K3Na3SbAs2H3 (R3) by DFT-PBEsol -> B0 16 GPa
GeMoSi (P4/mmm, #123) by PET-OMat-S (machine-learned potential) -> B0 177 GPa
AlLaN4Sc2 (Pmmm, #47), lattice parameters set to YSc2AlN4 values by DFT-r2SCAN (remark: without LO-TO splitting) -> highest optical phonon frequency at Γ 694 cm-1
BaMgO3Pt (C2/m, #12) by r²SCAN+rVV10 -> E_f -1.98 eV atom⁻¹
Cl3In2Na (Immm, #71) by DFT-PBEsol (remark: without LO-TO splitting) -> highest optical phonon frequency at Γ 176 cm-1
Mg2STe (P3m1) by PBEsol+D3(BJ) -> calculated band gap 1.47 eV
C4MoSi2W (P3m1, #156) by DFT-r2SCAN -> frequency of the lowest Γ-point optical mode (negative values denote imaginary frequencies) 77.07 cm-1
AsS3Y4 (I4/mmm, #139) by DFT-HSE06 (remark: without LO-TO splitting) -> highest optical phonon frequency at Γ 283 cm-1
NbRb2S6Ta (Imm2, #44) by SCAN+rVV10 -> orientationally averaged effective hole mass (harmonic average) 0.896 m0
Be4CdTe5 (I-4m2, #119), uniaxial strain ∥ [001]: +1.6% by GFN1-xTB (tight binding) -> atomic volume 23.8 Å^3/atom
TeO3 (R-3c), +0.8% uniaxial strain along [0001] by DFT-PBEsol (remark: doubtful: two programs disagree under PBEsol) -> calculated band gap 1.14 eV [measured: unstrained TeO3 (R-3c): optical gap 3.1 eV (at an unstated temperature, by diffuse reflectance)]
Ga2SbSe (C2/m, #12) by SG4 -> mean density of states in a window of roughly ±0.4 eV centred on EF 0.370 states/eV per atom
Al2As5Ga2In (I-4m2, #119) by HSE12s -> calculated Eg (direct) 1.571 eV
Au2ScZn (Fm-3m, #225) by r²SCAN+D3(BJ)-ATM+SOC -> atomic volume 17.1 Å^3/atom
InAl3Sb4 (Cm) by DFT-HSE06 -> calculated band gap 1.53 eV
Ba2Ge3Si (P-6m2, #187) by PET-OMAD-S (machine-learned potential) -> frequency of the lowest Γ-point optical mode (negative values denote imaginary frequencies) 63.20 cm-1
NbSn2 (I4/mmm, #139) by BEEF-vdW (remark: doubtful: it includes the strain energy of another functional's geometry) -> E_f -0.02 eV atom⁻¹
TaTiW (Imma, #74) by DFT-r2SCAN -> electrical resistivity at 300 K 52.1 uOhm cm
NaLi3Be2Te4 (Cm) by DFT-HSE06 -> calculated band gap 2.81 eV
CInZr2 (R3m, #160) by DFT-HSE06 -> atomic volume 18.2 Å^3/atom
CrFeSe2 (P-4m2, #115) by rVV10 (remark: not the ground state) -> E_f -0.22 eV atom⁻¹
C2Hf4InP (P-6m2, #187) by AM05 -> mean density of states in a window of roughly ±0.2 eV centred on EF 0.388 states/eV per atom
CTaZr3 (Pm-3m, #221) by DFT-HSE06 (remark: without LO-TO splitting) -> highest optical phonon frequency at Γ 522 cm-1
GaIr2Zn (Fm-3m, #225) by AM05 -> atomic volume 13.5 Å^3/atom